First-principles data

compound & symmetry & system & theory & remark & result & observed \\
\hline
gaseous TaFCl2 & - & name: dichlorofluorotantalum & ωB97M-V//ωB97X-D3(BJ) & a ground state's spin is unsure; spin-contaminated & electronic energy of the triplet relative to the singlet 0.14 eV & - \\
AlN & P63mc & ordered alloy with In on 1 of 8 Al sites, wurtzite structure, neutral Al7InN8 cell of symmetry P3m1 & r²SCAN & - & mean lattice constant a (of the host's cell) 3.158 Å; mean lattice constant c (of the host's cell) 5.077 Å; volume change per In atom (from the pure host) 9.3 Å³ & - \\
an isolated pair of neutral Sr and Mo atoms & - & lowest electronic state found, classical scattering by the repulsive part of the potential, by centre-of-mass energy & scalar-relativistic LDA & not checked against measurements & momentum-transfer cross section (at 100 eV) 4.75 Å²; momentum-transfer cross section (at 300 eV) 3.05 Å²; momentum-transfer cross section (at 1000 eV) 1.66 Å²; momentum-transfer cross section (at 3000 eV) 0.864 Å² & - \\
dissociation of an isolated AlCl$_2$ molecule into AlCl and Cl⁻ upon capture of a free electron & - & - & r²SCAN-D4//ωB97X-D3(BJ) & not checked against measurements & thermochemical threshold energy at 0 K -0.24 eV & - \\
gas-phase dissociation Ge(tBu)Cl3⁻ → Ge(tBu)Cl2⁻ + Cl & - & - & ωB97M-V//ωB97X-D3(BJ) & not checked against measurements & dissociation energy at 0 K 2.35 eV & - \\
F on O's site in amorphous In-Zn oxide (In:Zn = 1:1) & - & mean over sites & DD-PBE0 & a learned potential made the glass; not checked against measurements & reaction energy of filling the O vacancy (negative if favourable) (from ½F2, charge +2 when empty and +1 when filled, Fermi level at the conduction band minimum) -4.53 eV & - \\
adsorbed C$_2$H$_4$ on clean NiAl(110) & - & coverage 1.08 per nm², intact & r²SCAN+rVV10 & - & net Bader charge on the adsorbate -0.26 e; work function change on adsorption -0.54 eV & - \\
scission of surface-bound Zn(C$_2$H$_5$)$_2$ into surface-bound Zn(C$_2$H$_5$) and C$_2$H$_5$ on Ir(111) & - & - & harmonic transition-state theory on rev-vdW-DF2 & this method missed its lab check on barriers; it probably has a faster way to split; further bonds break past the saddle & log10 of the forward rate constant in s⁻¹ (200 °C) 12.2; log10 of the forward rate constant in s⁻¹ (300 °C) 12.2; log10 of the forward rate constant in s⁻¹ (400 °C) 12.3; log10 of the backward rate constant in s⁻¹ (300 °C, per site at unit coverages) 4.2; log10 of the reaction probability per collision from the gas (300 °C) 0.0 & - \\
α-cristobalite SiO2(101) with 4.9 single silanols per nm² & - & reaction O-H* + O-AlCl2* → (O)2AlCl* + HCl (later ligand exchange; following O-H* + AlCl3 → O-AlCl2* + HCl; the grafted Al is bonded to one O and one OH of the surface), 1.63 nm² cell & r²SCAN+rVV10 & - & H-Cl distance at the transition state (a bond that the reaction forms) 1.35 Å; O-H distance at the transition state (a bond that the reaction breaks) 1.71 Å; Al-Cl distance at the transition state (a bond that the reaction breaks) 2.54 Å; lower bound on the transition state's imaginary frequency 169 cm-1 & - \\
Ir interstitial in a-HfSiO$_4$ & - & charge +1, mean over cells' lowest sites & r²SCAN & this method missed its lab check; a learned potential made the glass & distance from Ir to its nearest atom 2.01 Å & - \\
pristine Cu(111) & - & butyltrihydroxysilane adsorbed, 0.88 nm² cell & r²SCAN+rVV10 & crowded by its periodic images & molecular adsorption energy (negative if bound) -1.12 eV & - \\
NiSi (nickel monosilicide) & Pnma & MnP-type structure, axes b < a < c & r²SCAN & - & lattice constant a 5.110 Å; lattice constant b 3.347 Å; lattice constant c 5.561 Å & a = 5.15, b = 3.35, c = 5.6 Å (powder, X-ray diffraction, on the paper's own axes) \\